compound, space group, case, measured, theory, theoretical band-gap energy [eV]
Se6 Sn2 Ti1, R-3, -, -, DFT (LDA), 0.00
Nb1 O5 V1, P4/nmm, -, -, r²SCAN+D3(BJ), 1.67
Ba1 Cu2 O8 Sr1, P1, -, -, DFT-r2SCAN, 0.85
InAl4PSb4, I-4, at 1 GPa, -, mBJ, 1.73
Ni5 Pt7, Pmm2, -, -, rev-vdW-DF2, 0.00
Mo5 Nb1 W4, P4/mmm, +1% [001] uniaxial strain, -, DFT-PBEsol, 0.00
Ba2In2O5, C2/m, -, "Ba2In2O5 (Ima2): optical gap 2.94 eV (at an unstated temperature, by diffuse reflectance spectroscopy, on a polycrystal)", DFT-r2SCAN, 2.29
fluorite-type AuIn2, -, -, "band gap 0 eV (a metal, no gap)", HISS+SOC, 0.00